First-principles data

[r2SCAN meta-GGA] Zr3CN2 (space group C2/m), C2/m order with 56% unlike pairs: D(E) averaged from about 0.4 eV below to about 0.4 eV above E_F = 0.266 states/eV per atom, E − E(C2/m order, 50% unlike pairs) = 1.192 meV/atom
[GGA-PBEsol] β-cobalt metal, spins alternating (001) planes: D(E) averaged from about 0.4 eV below to about 0.4 eV above E_F = 2.166 states/eV per atom, highest spin moment of any atom = 0.000 μ_B, energy difference ΔE relative to the calculation started from ferromagnetic (FM) order = 129.9 meV per Co atom; vs experimental value: Co (cubic close-packed (fcc), nanocrystalline, Fm-3m): ordered moment = 1.8 μB (film, 21.6 nm, for Co, 300 K, SQUID magnetometry)
[WC] Co2SnSi (space group Imm2): D(E) averaged from about 0.4 eV below to about 0.4 eV above E_F = 0.677 states/eV per atom
[GGA-PBE] Hf₃La₂O₉Sr (space group #164): D(E) averaged from about 0.4 eV below to about 0.4 eV above E_F = 0.427 states/eV per atom
[r2SCAN+rVV10] Ge₂InSbTe₅ (space group #156), P3m1 order with 10% unlike pairs: D(E) averaged from about 0.4 eV below to about 0.4 eV above E_F = 0.307 states/eV per atom, E − E(P3m1 order, 20% unlike pairs) = 7.596 meV/atom
[r2SCAN meta-GGA] K₂O₈ScTa₂ (space group #123): D(E) averaged from about 0.4 eV below to about 0.4 eV above E_F = 0.351 states/eV per atom
[PBE+D3(BJ)] NbSeTe (space group P-6m2), P-6m2 order with 35% unlike pairs (remark: doubtful): D(E) averaged from about 0.4 eV below to about 0.4 eV above E_F = 0.803 states/eV per atom
[r2SCAN meta-GGA] Ge₂SiSn (space group #156), P3m1 order with 100% unlike pairs: D(E) averaged from about 0.4 eV below to about 0.4 eV above E_F = 0.075 states/eV per atom
[r2SCAN meta-GGA] palladium monoselenide (space group #84): D(E) averaged from about 0.4 eV below to about 0.4 eV above E_F = 0.145 states/eV per atom
[DFT-LDA] MnPt₂Se₃ (space group #164), on the lattice of Pt2HgSe3: D(E) averaged from about 0.4 eV below to about 0.4 eV above E_F = 0.383 states/eV per atom, DOS spin polarization near E_F = -50.17 %, highest spin moment of any atom = 4.178 μ_B
[DFT-LDA] TaNbV2N4 (space group Pm): D(E) averaged from about 0.4 eV below to about 0.4 eV above E_F = 0.178 states/eV per atom
[AM05] TiWAl2Co2 (space group Pm): D(E) averaged from about 0.4 eV below to about 0.4 eV above E_F = 1.062 states/eV per atom